| formula | space group | case | measured | functional | remark | result |
|---|---|---|---|---|---|---|
| tetragonal silver oxide AgO | P4<sub>2</sub>/mmc | - | - | DFT-PBE | - | D(E) averaged from about 0.2 eV below to about 0.2 eV above E<sub>F</sub> 0.446 states/eV per atom; mean carrier speed at the Fermi energy 3.539 10⁵ m/s |
| tetragonal SnSiC<sub>2</sub> | P-4m2 | -1.5% biaxial strain in the (110) plane | - | DFT-PBEsol | - | E<sub>strain</sub> 5.769 meV atom⁻¹; half-trace of the in-plane stress tensor (compression negative) -4.813 GPa |
| monoclinic ReMoS<sub>2</sub>Se<sub>2</sub> | Pm | - | - | PBE+D3(BJ) | - | ρ 7.669 g/cm^3; avg. NN distance r<sub>NN</sub> 2.425 Å; a-axis length 5.576 Å; cell length b 3.165 Å; lattice constant c 12.37 Å; ∠(a, c) of the conventional cell 90.21 ° |
| monoclinic scandium indium aluminum nitride Sc<sub>2</sub>InAlN<sub>4</sub> | P2/m | - | - | DFT-PBEsol | without LO-TO splitting | highest phonon wavenumber at q = 0 (without LO–TO splitting) 677 cm-1 |
| hexagonal molybdenum rhenium sulfide MoReS<sub>4</sub> | P-6m2 | at 3 GPa | - | rev-vdW-DF2 | - | volume per atom 17 Å3/atom |
| indium sulfide InS | - | atomically thin sheet | - | DFT-r2SCAN | - | EA 4.4 eV |
| rock-salt CaS | Fm-3m | - | volume 23.03 Å³/atom (diffraction) | DFT-r2SCAN | - | volume per atom 23 Å3/atom |
| orthorhombic MgHgSeTe | Pmm2 | on the lattice of MgMnSeTe | - | DFT (LDA) | - | average electron effective mass 0.07 mₑ |
| orthorhombic In<sub>5</sub>P<sub>4</sub>As | Imm2 | +3% uniaxial strain along [010] | - | PBE+D4 | - | volume per atom 27 Å3/atom |
| trigonal calcium zinc oxide CaZn<sub>3</sub>O<sub>4</sub> | P3m1 | - | - | DFT-PBEsol | doubtful | static dielectric constant κ 10 |
| orthorhombic bismuth tungsten oxide Bi<sub>2</sub>WO<sub>6</sub> | Aea2 | - | Bi2WO6 (Pca21): volume 13.55 Å³/atom (diffraction) | PET-OMAD-S (machine-learned potential) | - | volume per atom 14 Å3/atom |
| AlB2-type HfB<sub>2</sub> | P6/mmm | - | - | WC | - | D(E) averaged from about 0.2 eV below to about 0.2 eV above E<sub>F</sub> 0.092 states/eV per atom |
| monoclinic As<sub>4</sub>Sb<sub>2</sub>STe<sub>8</sub> | C2/m | - | - | rVV10 | - | volume per atom 30 Å3/atom |
| tetragonal Mg<sub>4</sub>As<sub>2</sub>Te | P4/mmm | - | - | DFT-PBEsol | - | D(E) averaged from about 0.2 eV below to about 0.2 eV above E<sub>F</sub> 0.461 states/eV per atom |
| monoclinic KH<sub>2</sub>PO<sub>3</sub>S | Cm | - | - | DFT-PBEsol | - | average electron effective mass 0.45 mₑ |
| rhombohedral HfWCSi | R3m | -1% uniaxial strain along [1-100] | - | DFT-PBEsol | - | volume per atom 14 Å3/atom |
| monoclinic tantalum vanadium oxide Ta<sub>3</sub>VO<sub>10</sub> | Pm | -2% uniaxial strain along [100] | - | DFT-PBE | - | volume per atom 14 Å3/atom |
| ScAlO3 | Cm | +1% biaxial strain in the (100) plane | unstrained ScAlO3 (Pnma): volume 9.30 Å³/atom (283 K, diffraction) | rigid-ion Morse (force field) | - | volume per atom 11 Å3/atom |
| Bi<sub>3</sub>SbTe<sub>6</sub> | - | atomically thin sheet | - | DFT-HSE06 | - | ionization potential 5.5 eV |
| θ-Al<sub>2</sub>O<sub>3</sub> | C2/m | +1.6% uniaxial strain along [010] | - | DFT (LDA) | - | average electron effective mass 0.39 mₑ |
| cubic intermetallic IrAu | Pm-3m | - | - | BLYP | - | D(E) averaged from about 0.2 eV below to about 0.2 eV above E<sub>F</sub> 1.840 states/eV per atom; largest on-site spin moment 0.000 Bohr magnetons |
| Ni4GeSn | P-6m2 | - | - | DFT-r2SCAN | - | a-axis length 4.127 Å; lattice constant c 5.134 Å; ρ 9.345 g/cm^3; avg. NN distance r<sub>NN</sub> 2.420 Å; min. Ni–1NN distance 2.383 Å; maximum distance from Ni to its first-shell neighbors 2.724 Å |
| γ-InSe | - | - | band gap 1.32 eV (rhombohedral, indirect) | DFT-HSE06 | - | calculated band gap 1.0 eV |
| Ta4CoAl7 | Imm2 | - | - | DFT (LDA) | - | net spin moment 0.0 μB/atom |
| trigonal vanadium selenide VSe<sub>2</sub> | P-3m1 | - | - | HSEsol | - | calculated band gap 0.0 eV |
| WNI | - | sheet | - | MS2 | - | D(E) averaged from about 0.2 eV below to about 0.2 eV above E<sub>F</sub> 0.607 states/eV per atom |
| cubic Y2O3 | Ia-3 | -1.2% biaxial strain in the (001) plane | unstrained Y2O3 (Ia-3): volume 14.87 Å³/atom (diffraction) | DFT-PBEsol | - | volume per atom 14 Å3/atom |
| ZnPbS2 | P4/mmm | - | - | PET-OMat-S (machine-learned potential) | - | bulk elastic modulus 53 GPa |
| rhombohedral indium gallium aluminum antimonide InGa<sub>2</sub>AlSb<sub>4</sub> | R3m | +2% biaxial strain in the (11-20) plane | - | LAK | - | E<sub>strain</sub> 7.653 meV atom⁻¹; half-trace of the in-plane stress tensor (compression negative) 1.899 GPa |
| Cu4SSeTe2 | P3m1 | - | - | MACE-MPA-0 (machine-learned potential) | - | volume per atom 22 Å3/atom |
| tetragonal Ni<sub>6</sub>GeSi | P4/mmm | -3.6% biaxial strain in the (001) plane, other dimensions held | - | DFT-PBEsol | - | half-trace of the in-plane stress tensor (compression negative) -22.55 GPa |
| monoclinic Hf<sub>2</sub>ZrGeO<sub>8</sub> | Cm | - | - | DFT-r2SCAN | - | ρ 6.593 g/cm^3; avg. NN distance r<sub>NN</sub> 1.920 Å; a-axis length 12.73 Å; cell length b 3.908 Å; lattice constant c 6.860 Å; ∠(a, c) of the conventional cell 106.7 ° |